Calculated properties

When MgHg2S3 (space group Immm, no. 71) is calculated with DFT (PBEsol), the lowest zone-center optical phonon frequency (negative if imaginary) is 46.81 cm⁻¹.
When tetragonal zircon BiVO4 (space group I41/amd) is calculated with LAK, the calculated min. direct gap is 3.211 eV.
When Fe2RuIn3 (space group P4/mmm, no. 123) is calculated with r2SCAN meta-GGA (remark: doubtful; without LO-TO splitting), the highest-frequency Γ mode without LO–TO splitting is 203 cm⁻¹.
When Ti2CuAl3 (space group R-3m) is calculated with MACE-MPA-0 (machine-learned potential), the volume is 15.3 Å³/atom.
We ran rigid-ion Morse (force field) on SrCaO2 (space group I41/amd) and found that its C44 is 36.25 GPa, its Poisson's ratio from the Hill-averaged bulk and shear moduli is 0.268, its longitudinal wave velocity of the polycrystalline aggregate is 6.099 km s⁻¹, its polycrystalline transverse sound velocity is 3.433 km s⁻¹ and its Debye temperature from elastic wave velocities is 458.1 K.
We ran DFT (PBEsol) on NaSbTe2 (space group R3m) (remark: without LO-TO splitting) and found that its highest-frequency Γ mode without LO–TO splitting is 167 cm⁻¹.
We ran DFT-LDA on Ag2MgGeTe4 (space group I-42m, no. 121) (on the lattice of K2MgGeTe4) and found that its density of states within about 0.2 eV of the Fermi energy is 0.129 states/eV per atom.
When TiTaNbMo3 (space group Cmm2, no. 35) is calculated with DFT (PBEsol), the longitudinal wave velocity of the polycrystalline aggregate is 5.447 km s⁻¹, the polycrystalline transverse sound velocity is 2.589 km s⁻¹ and the Debye temperature from elastic wave velocities is 343.9 K.
We ran DFT (PBEsol) on CdMgSSe (space group R3m, no. 160) (+1.5% biaxial strain in the (0001) plane) and found that its calculated VBM–CBM gap is 1.16 eV.
When Y2Ru2Zn (space group Immm) is calculated with r2SCAN meta-GGA, the density of states within about 0.2 eV of the Fermi energy is 0.812 states/eV per atom.
We ran HISS on CaAg2SiSe4 (space group I222, no. 23) and found that its bulk modulus is 35 GPa.
We ran r2SCAN meta-GGA on MgMoN2 (space group P63/mmc, no. 194) (+2% uniaxial strain along [0001]) and found that its energy relative to the unstrained structure is 6.277 meV/atom and its uniaxial stress σ (positive in tension) is 10.33 GPa.
We ran DFT (PBEsol) on Ti2VMo9 (space group Immm, no. 71) and found that its density of states within about 0.4 eV of the Fermi energy is 0.679 states/eV per atom, its isotropic shear modulus μ (Hill approximation) is 90.07 GPa, its Young's modulus E in the Hill approximation is 240.7 GPa, its highest Γ-point phonon frequency of the simulation cell is 301.9 cm⁻¹, its mixing energy relative to VMo3 and TiMo3 in the Fm-3m structure is -3.517 meV/atom and its Poisson's ratio from the Hill-averaged bulk and shear moduli is 0.336.
We ran DFT (PBEsol) on SrCaYAgSe4 (space group P2/m) (+1.6% biaxial strain in the (001) plane) and found that its volume is 25.7 Å³/atom.
We ran r2SCAN meta-GGA on Mg2Pb3S5 (space group R-3m, no. 166) (+2% uniaxial strain along [1-100]) and found that its lattice constant a is 4.033 Å, its lattice parameter c is 49.93 Å, its density is 5.963 g/cm³, its ⟨d_NN⟩ is 2.807 Å, its minimum first-shell coordination distance d_min of S is 2.672 Å and its maximum first-shell S–neighbour separation r_max is 2.979 Å.
When CaTeO4 (space group P2/c, no. 13) is calculated with HSE06 hybrid DFT, the volume is 13.2 Å³/atom. Experimentally, CaTeO4 (Pna21) has a volume of 16.87 Å³/atom (293 K, diffraction).
We ran vdW-DF-cx on Cs2SrPb2Se4 (space group C2/m, no. 12) and found that its hole effective mass m_h* harmonically averaged over directions is 1.026 m0.
When CeCuGe (space group P63/mmc) (-0.8% biaxial strain in the (0001) plane) is calculated with DFT (PBEsol), the lowest zone-center optical phonon frequency (negative if imaginary) is 58.83 cm⁻¹.
When In4Ga3As7 (space group R3m, no. 160) is calculated with DFT (PBEsol), the lowest zone-center optical phonon frequency (negative if imaginary) is 26.25 cm⁻¹, the average κ_L at 300 K is 12.24 W/(m K), the basal-plane (⊥ c) lattice thermal conductivity at T = 300 K is 13.19 W/(m K), the lattice contribution to the c-axis thermal conductivity at 300 K is 10.33 W/(m K) and the mean κ_lat of the monoisotopic crystal at T = 300 K is 12.29 W/(m K).
When Zr2AuZn (space group P4mm, no. 99) is calculated with DFT (PBEsol), the ΔE_f is -0.37 eV per atom.
We ran DFT (PBEsol) on ZrRuAg2 (space group P4/mmm, no. 123) and found that its volume is 16.4 Å³/atom.
We ran vdW-DF-C09 on ZrTi2Pd (space group P4/mmm) and found that its ΔE_f is -0.31 eV per atom.
When Ca3PBr3 (space group Pm-3m, no. 221) (-1% uniaxial strain along [001]) is calculated with DFT (PBEsol), the total (electronic + ionic) dielectric constant is 11.3.
When LiScRhAs (space group F-43m, no. 216) (on the lattice of LiScRhSb) is calculated with mTASK, the calculated VBM–CBM gap is 0.29 eV.
When GaAlPSb (space group P-4m2, no. 115) is calculated with DFT (PBEsol), the bulk modulus is 66 GPa.
When RbSiH2 (space group C2) (+2% biaxial strain in the (100) plane) is calculated with r2SCAN meta-GGA, the lowest zone-center optical phonon frequency (negative if imaginary) is 54.43 cm⁻¹, the average high-frequency dielectric constant is 3.140 and the n_∞ (orientational average) is 1.772.
We ran DFT (PBEsol) on ScCuSe2 (space group Pnma) and found that its lowest zone-center optical phonon frequency (negative if imaginary) is 46.71 cm⁻¹.
When TiNbCAs (space group P-6m2) is calculated with DFT-LDA, the density of states within about 0.2 eV of the Fermi energy is 0.299 states/eV per atom.
When TaAu (space group Cmme, no. 67) is calculated with SG4, the density of states within about 0.2 eV of the Fermi energy is 0.747 states/eV per atom and the average v_F is 4.761 10⁵ m/s.
We ran HSE06 hybrid DFT on ScNb2Si (space group P4/mmm, no. 123) and found that its density of states within about 0.2 eV of the Fermi energy is 0.611 states/eV per atom.
When chalcopyrite AgInS2 (space group I-42d, no. 122) (+3% shear strain between [100] and [001]) is calculated with r2SCAN meta-GGA (remark: without LO-TO splitting), the highest-frequency Γ mode without LO–TO splitting is 324 cm⁻¹.
When hexagonal MnPtGa is calculated with r2SCAN meta-GGA (remark: without LO-TO splitting), the highest-frequency Γ mode without LO–TO splitting is 247 cm⁻¹.